{"formula": "MgCdZnS3", "sg": "Cm", "xc": "r²SCAN+D3(BJ)", "volume [Å³ per atom]": 22}
{"formula": "W4Si3Ge5", "sg": "#44", "case": "under an applied pressure of 15 GPa", "xc": "PET-OMAD-S (machine-learned potential)", "volume [Å³ per atom]": 13}
{"formula": "SrPbSeO6", "sg": "#149", "xc": "r²SCAN", "volume [Å³ per atom]": 14}
{"formula": "alpha-ZnP2", "case": "-1.5% strain applied along the [001] axis", "lab value": "unstrained ZnP2 (P43212): volume 19.82 Å³/atom (diffraction)", "xc": "PET-OMat-S (machine-learned potential)", "volume [Å³ per atom]": 20}
{"formula": "Bi2Pd", "sg": "#12", "lab value": "Bi2Pd (I4/mmm): volume 24.46 Å³/atom (diffraction)", "xc": "HSEsol", "volume [Å³ per atom]": 24}
{"formula": "orthorhombic-II HfO2", "case": "-1% strain applied along the [010] axis", "lab value": "unstrained HfO2 (P21/c): volume 11.53 Å³/atom (diffraction)", "xc": "PET-OMat-S (machine-learned potential)", "volume [Å³ per atom]": 10}
{"formula": "Sr2Cr3As2O2", "sg": "I-4m2", "case": "at 12 GPa", "xc": "HSE", "volume [Å³ per atom]": 15}
{"formula": "wurtzite ZnTe", "sg": "#186", "case": "biaxial ε∥ = -2.4%, (10-10) plane", "lab value": "unstrained ZnTe (P63mc): volume 27.59 Å³/atom (diffraction)", "xc": "PET-MAD-S 1.6 (machine-learned potential)", "volume [Å³ per atom]": 28}
{"formula": "In2S2Te", "sg": "I41md", "xc": "GGA-PBEsol", "volume [Å³ per atom]": 31}
{"formula": "KSrBiI6", "sg": "#149", "xc": "GGA-PBEsol", "volume [Å³ per atom]": 47}
{"formula": "SrCaAlNbO6", "sg": "#216", "xc": "vdW-DF-cx", "volume [Å³ per atom]": 12}
{"formula": "CuAlSe2", "sg": "#84", "case": "biaxial ε∥ = +1.5%, (001) plane", "lab value": "unstrained CuAlSe2 (I-42d): volume 21.54 Å³/atom (diffraction)", "xc": "MACE-MPA-0 (machine-learned potential)", "volume [Å³ per atom]": 28}